Calculated properties

Crystal & Symmetry & Case & Method & Remark & Result & experiment \\
\hline
Ni2CuPb & I4/mmm & - & GGA-PBEsol & - & formation energy from the elements 0.14 eV per atom & - \\
BeCd2ZnSe4 & R3m & - & LMBJ & - & electron effective mass m* 0.20 m₀ & - \\
W3Mo2C5 & P-6m2 & - & vdW-DF2 & - & cell volume per atom 11.1 Å^3/atom & - \\
Na2TlPBr6 & R-3 & - & rSCAN & doubtful: it includes the strain energy of another functional's geometry & formation energy from the elements -1.10 eV per atom & - \\
Ga4TeSe5 & P1 & - & DD-RSH-CAM & - & calculated Eg 1.79 eV & - \\
BaS2 & Immm & - & GGA-PBEsol & doubtful: two programs disagree under PBEsol & calculated Eg 0.82 eV & BaS2 (C2/c): band gap = 2.72 eV (nanostructure, diffuse reflectance) \\
SnGe3Te4 & P3m1 & - & DFT-LDA & doubtful: it includes the strain energy of another functional's geometry & formation energy from the elements 0.04 eV per atom & - \\
Li2SrS2 & P-3m1 & - & mBEEF & - & formation energy from the elements -1.87 eV per atom & - \\
ZnPbSb2 & I-42d & - & r²SCAN & - & cell volume per atom 33.0 Å^3/atom & - \\
RbKAlF5 & Pmmm & - & GGA-PBEsol & - & lowest zone-center optical phonon frequency (negative if imaginary) 70.75 cm-1; average ε∞ 1.911; n∞ (orientational average) 1.383 & - \\
Nb2RuCu & P4/mmm & - & MS-PBEl & - & DOS within ~0.2 eV of EF 0.777 states/eV per atom; average band velocity magnitude at EF 4.962 10⁵ m/s & - \\
Zr4PdZn & Cmmm & - & optPBE-vdW & - & DOS within ~0.2 eV of EF 0.639 states/eV per atom & - \\
MnCoPtNi & Pmmm & - & GGA-PBEsol & without LO-TO splitting & ω_max(Γ) 269 cm-1 & - \\
Ir2Au & I4/mmm & - & WC & - & calculated Eg 0.00 eV & - \\
Sn3Ge6Si & R3m & - & PET-OMat-S (machine-learned potential) & - & K0 50 GPa & - \\
hexagonal Mn3Ge & - & ε_[0001] = -1.5%, uniaxial & r²SCAN & - & average lateral strain 0.259 % & - \\
Al4NAs2Sb & I-4 & cell parameters taken from Ga4NAs2Sb & DFT-LDA & - & lowest zone-center optical phonon frequency (negative if imaginary) 103.0 cm-1 & - \\
GaAl2N3 & Immm & - & r²SCAN & without LO-TO splitting & ω_max(Γ) 674 cm-1 & - \\
LaAgMo2O8 & I-4 & (001) biaxial strain, ε = -1.5% & r²SCAN & - & E(ε) − E(0) 2.932 meV atom⁻¹; mean in-plane stress σ∥ (positive = tensile) -2.300 GPa & - \\
VHf2S2Se4 & C2 & - & rVV10 & - & DOS within ~0.2 eV of EF 0.459 states/eV per atom; spin polarization near EF 85.71 %; largest atomic spin magnetic moment 1.249 μ_B & - \\
VIr & Pm-3m & - & r2SCAN+SOC & - & calculated Eg 0.00 eV & - \\
Sr3Al2O6 & I4/mmm & (001) biaxial strain, ε = +1.6% & B3PW91 & - & calculated Eg 3.94 eV & unstrained Sr3Al2O6 (Pa-3): band gap = 6.3 eV \\
Ti3Cu4Sn2 & P-62m & - & HSE & - & calculated Eg 0.00 eV & - \\
Co9CuPd2 & Immm & - & r²SCAN & - & cell volume per atom 11.7 Å^3/atom & - \\
Hg2SnPbP4 & I-4 & - & HSE & - & formation energy from the elements 0.07 eV per atom & - \\
AlMoPt6 & P4/mmm & - & PET-OMAD-S (machine-learned potential) & without LO-TO splitting & ω_max(Γ) 251 cm-1 & - \\
Ni2CuGa & P4/mmm & cell parameters taken from Pt2CuGa & GGA-PBEsol & - & calculated Eg 0.00 eV & - \\
MoP & P-6m2 & +2.4% shear strain between [11-20] and [0001] & r²SCAN & - & DOS within ~0.2 eV of EF 0.376 states/eV per atom; average band velocity magnitude at EF 6.357 10⁵ m/s; E(ε) − E(0) 4.465 meV atom⁻¹; τ_shear 4.159 GPa & - \\
MgSe & P42/mnm & - & HSE & - & theoretical density 3.114 g/cm^3; mean distance to the closest neighbouring atom 2.559 Å; a 7.184 Å; lattice parameter c 4.267 Å; average nearest-neighbor distance at the 4-coordinate Se site 2.577 Å & MgSe (phase not stated): density = 4.21 g/cm³ \\
CsHgBiF6 & P312 & - & PET-MAD-S 1.6 (machine-learned potential) & - & G_Hill 4.96 GPa; E_VRH 13.84 GPa; elastic constant C11 39.85 GPa; elastic constant C12 33.68 GPa; elastic constant C13 15.38 GPa; elastic constant C33 19.35 GPa & - \\
In6AlAs6P & R3m & - & r²SCAN & - & directionally averaged hole effective mass (harmonic mean) 0.085 m₀ & - \\
La6BiAsO12 & R-3 & - & r2SCAN+D3(BJ)-ATM & doubtful: the cell and its end members may not have kept one structure & mixing enthalpy with respect to R-3 La3BiO6 and R-3 La3AsO6 -19.12 meV atom⁻¹ & - \\